Computed values

We ran r2SCAN+D3(BJ)-ATM on InSe₄Ta [P2/c] and found that its formation energy per atom is -0.7 eV per atom.

When CsF₄O₂OsRb [Cm] (+3% biaxial strain in the (001) plane, other dimensions held) is calculated with SOGGA11, the strain energy is 3.147 meV/atom and the mean in-plane normal stress in the tension-positive convention is 1.153 GPa.

We ran PET-OMat-S (machine-learned potential) on ordered Ga₀.₇₅Al₀.₂₅N [Cm] and found that its cell volume per atom is 12 A^3/atom.

We ran PBEsol on GaO [Immm] (+4.5% biaxial strain in the (001) plane) and found that its a-axis length is 3.425 Å, its b is 4.153 Å, its c-axis length is 8.030 Å, its calculated density is 4.984 g/cm³, its average nearest-neighbor distance ⟨dNN⟩ is 1.966 Å and its shortest O–X distance (X in the first shell) is 1.966 Å.

When ClI₂Rh [C2/m] is calculated with MACE-MPA-0+D3(BJ) (machine-learned potential), the isotropic shear modulus μ (Hill approximation) is 10.09 GPa, the aggregate Young's modulus Y (VRH) is 25.37 GPa and the isotropic Poisson ratio (VRH) is 0.257.

We ran r²SCAN on AsF₃O₄Sn₃ [R3] (remark: doubtful) and found that its direction-averaged hole mass mh (harmonic mean) is 4.362 m_0.

We ran OFR2 on B₄VZr [P6/mmm] (on the lattice of TaVB4) and found that its density of electronic states g(E) within roughly 0.2 eV on either side of the Fermi level is 0.289 states/eV per atom.

We ran PBEsol on AuClCs₃I₂Na [Pm] and found that its lowest ω_opt(Γ) (< 0 if imaginary) is 23.64 cm^-1, its one-third of the trace of the high-frequency dielectric tensor is 3.047 and its direction-averaged n(0) is 1.745.

When BaCd₂O₄Rb₂ [C2/m] is calculated with r²SCAN (remark: without LO-TO splitting), the highest Γ-point phonon frequency is 487 cm^-1.

When AgSn [Cmcm] is calculated with r²SCAN, the density of electronic states g(E) within roughly 0.2 eV on either side of the Fermi level is 0.357 states/eV per atom, the polarization-averaged intraband plasma energy is 7.538 eV and the (ρλ)_avg over directions is 10.54 10⁻¹⁶ Ω m².

When CuIrW₂ [Cmmm] is calculated with BEEF-vdW, the density of electronic states g(E) within roughly 0.2 eV on either side of the Fermi level is 0.628 states/eV per atom, the polarization-averaged intraband plasma energy is 5.944 eV and the (ρλ)_avg over directions is 8.661 10⁻¹⁶ Ω m².

We ran PBEsol on CsScSe2 [R-3m] and found that its Debye temperature ΘD from the average sound velocity is 248.0 K.

We ran PBEsol on Nb₂P₃Ta [I4₁md] and found that its compression modulus is 208 GPa.

We ran LAK on N₄Y₃Zr₂ [P3̄m1] and found that its density of electronic states g(E) within roughly 0.2 eV on either side of the Fermi level is 0.408 states/eV per atom.

When BaO₂Zn [Cmcm] (-1.5% biaxial strain in the (001) plane, other dimensions held) is calculated with r²SCAN, the computed band-gap energy is 3.0 eV.

In the lab, GeO2 (P3221) shows a volume of 13.53 Å³/atom (diffraction). When α-quartz GeO₂ is calculated with PET-OMAD-S (machine-learned potential), the cell volume per atom is 14 A^3/atom.

When CHf₂Ir₆ [Fm3̄m] is calculated with MACE-MPA-0 (machine-learned potential), the compression modulus is 264 GPa.

In the lab, Ag3O4P (P-43n) shows a volume of 13.68 Å³/atom (diffraction). We ran r²SCAN on Ag₃O₄P [R3c] and found that its cell volume per atom is 14 A^3/atom.

When N₂O₂Pt [R3̄m] (at 2 GPa) is calculated with LDA, the cell volume per atom is 12 A^3/atom.

When TiV5Sb2 [P-4m2] is calculated with MACE-MPA-0 (machine-learned potential) (remark: without LO-TO splitting), the highest Γ-point phonon frequency is 190 cm^-1.

When AgGeP [R3m] is calculated with PBEsol (remark: without LO-TO splitting), the highest Γ-point phonon frequency is 431 cm^-1.

When GaPd₂Pt [P4/mmm] is calculated with r²SCAN, the density of electronic states g(E) within roughly 0.2 eV on either side of the Fermi level is 0.824 states/eV per atom and the ⟨vF⟩ is 3.514 10⁵ m/s.

When chalcopyrite-type P₂SiZn (-2% uniaxial strain along [110]) is calculated with HSE12s, the cell volume per atom is 19 A^3/atom.

We ran HSE03 on Tl2AlGaS4 [I-42m] and found that its computed band-gap energy is 0.0 eV.

When Ca2Mg2Si3Ge3 [Pm] is calculated with r2SCAN+D3(BJ), the formation energy per atom is -0.2 eV per atom.

When AlGaInN₃ [Cmc2₁] is calculated with r²SCAN, the cell volume per atom is 12 A^3/atom.

In experiments on Cd0.4Zn0.6Te (alloy, zincblende, F-43m), the optical gap is 1.7 eV (film, direct, thermally evaporated, annealed at 400 C in Ar, UV-VIS-NIR spectroscopy). When ordered Cd₀.₄Zn₀.₆Te [I4̄m2] (+2.4% shear strain between [100] and [001]) is calculated with M05, the computed min. direct gap is 2.525 eV.

We ran CHGNet 0.3.0 (machine-learned potential) on Cd₄SeTe₅Zn₂ [P3m1] (-3% biaxial strain in the (0001) plane) (remark: without LO-TO splitting) and found that its highest Γ-point phonon frequency is 163 cm^-1.

When PtAu2In [I-4m2] is calculated with mBEEF, the formation energy per atom is -0.2 eV per atom.

When C₂Hf₂Zr [Immm] is calculated with PET-MAD-S 1.6 (machine-learned potential) (remark: without LO-TO splitting), the highest Γ-point phonon frequency is 583 cm^-1.

We ran PBEsol on PtAl3 [R-3m] and found that its computed band-gap energy is 0.0 eV.

We ran rev-vdW-DF2 on GeLaPPd [P4/nmm] and found that its density of electronic states g(E) within roughly 0.2 eV on either side of the Fermi level is 0.489 states/eV per atom.